{"compound": "CuBiO2", "space_group": "Immm, no. 71", "method": "PBE0", "calculated band gap [eV]": 2.32}
{"compound": "ScB2YN4", "space_group": "Pmm2", "method": "DFT (r2SCAN)", "calculated band gap [eV]": 0.33}
{"compound": "Sc2Si4O11", "space_group": "P-1, no. 2", "system": "at 3 GPa", "method": "GW (G₀W₀@HSE06)", "calculated band gap [eV]": 7.70}
{"compound": "orthorhombic SrZrO3", "space_group": "Pnma, no. 62", "method": "hybrid DFT (HSE06)", "calculated band gap [eV]": 5.33}
{"compound": "WIr2Co", "space_group": "Amm2, no. 38", "method": "hybrid DFT (HSE06)", "calculated band gap [eV]": 0.00}
{"compound": "O", "space_group": "P4_2/mnm, no. 136", "method": "TASK", "calculated band gap [eV]": 2.97}
{"compound": "Ge2S3H2", "space_group": "R-3, no. 148", "system": "+1.5% biaxial strain in the (0001) plane", "method": "MN12-SX", "calculated band gap [eV]": 3.24}
{"compound": "Sc2RuPd", "space_group": "Fm-3m", "method": "DFT (r2SCAN)", "calculated band gap [eV]": 0.00}
{"compound": "La4Co4AlGa", "space_group": "C2, no. 5", "system": "on the lattice of La4Ru4AlGa", "method": "DFT (r2SCAN)", "calculated band gap [eV]": 0.00}
{"compound": "YTaO4", "space_group": "Cmc2_1, no. 36", "observed": "YTaO4 (P2/c): band gap = 5.1 eV (powder, absorption edge and luminescence excitation)", "method": "hybrid DFT (HSE06)", "calculated band gap [eV]": 5.08}
{"compound": "OsRuRh8", "space_group": "P2/m, no. 10", "method": "revTPSS", "calculated band gap [eV]": 0.00}
{"compound": "Co", "space_group": "Cmcm", "system": "no spin", "observed": "Co (P63/mmc): band gap = 0 eV (a metal, no gap)", "method": "HSE12", "calculated band gap [eV]": 0.00}